Computed values

formula & symmetry & system & functional & remark & result & measured \\
\hline
YbRu2Ge2 & I4/mmm & (100) surface, 8.4 Å film & r²SCAN & - & average nearest-neighbor distance 2.547 Å; z_max − z_min of the slab's atomic positions 6.521 Å; shortest interatomic distance 2.390 Å & - \\
(110)-oriented Cs2KCrBr6 surface & Fm-3m & 7.9 Å film & r²SCAN & - & magnetization M 0.3 Bohr magnetons per atom & - \\
Ta2VW3 & P4/mmm & - & PET-OMat-S (machine-learned potential) & - & V/N 16 Å^3/atom & - \\
Sr2GeS4 & Fddd & - & LMBJ & - & electron effective mass m* 0.54 m_e & - \\
CoAl2S4 & I41/amd & point defect P_{S}, 1 in 16 & HSE & not the ground state & calculated max. energy gap near EF 0.960 eV; calculated energy separation between the highest filled and lowest empty states 0.000 eV; net spin magnetic moment per cell 11 Bohr magnetons; largest single-site spin moment (m_max) 2.558 Bohr magnetons & - \\
zirconium monogermanide & Pnma & point defect Ta_{Zr}, 1 in 16 & N12 & doubtful: it includes the strain energy of another functional's geometry & substitution energy 1.5 eV & - \\
Hf2Zr7 & P-62m & Ta substituting for Zr (11-fold site), 1 in 21 & optPBE-vdW & - & density of electronic states g(E) within roughly 0.4 eV on either side of the Fermi level 1.216 states/eV per atom & - \\
(11-20)-oriented V3CoNi2Si3 surface & P3m1 & 7.4 Å film & DFT-LDA & - & WF 4.4 eV & - \\
Ru3Rh5 & Pmm2 & - & MACE-MPA-0 (machine-learned potential) & - & V/N 14 Å^3/atom & - \\
BaGaAlTe4 & P4/nbm & - & rev-vdW-DF2 & - & calculated bandgap energy 1.0 eV & - \\
YIr4Ga6 & - & (001) film, about 9 Å thick (on the ordered crystal's own axes) & vdW-DF2 & - & density of electronic states g(E) within roughly 0.2 eV on either side of the Fermi level 0.539 states/eV per atom & - \\
UGeTe & I4/mmm & - & MACE-MPA-0 (machine-learned potential) & - & V/N 25 Å^3/atom & volume = 24.73 Å³/atom (diffraction) \\
Hf2N2Se & Immm & - & HLE16 & - & calculated bandgap energy 1.9 eV & - \\
BaPt2As2 & I4/mmm & point defect Ge_{As}, 1 in 10 & PET-MAD-S 1.6 (machine-learned potential) & - & substitution energy 0.2 eV & - \\
Mn2Fe9Co5 & P4/mmm & point defect Ni_{Co} (site 3 of 3), 1 in 10 & GGA-PBEsol & - & lattice parameter along the a axis 5.617 Å; c 5.554 Å; mean distance between the dopant and its 8 nearest neighbours 2.441 Å; volumetric strain based on volume per atom -0.009 % & - \\
6R-CaSi2 & R-3m & - & HSE & - & density of electronic states g(E) within roughly 0.4 eV on either side of the Fermi level 0.127 states/eV per atom & - \\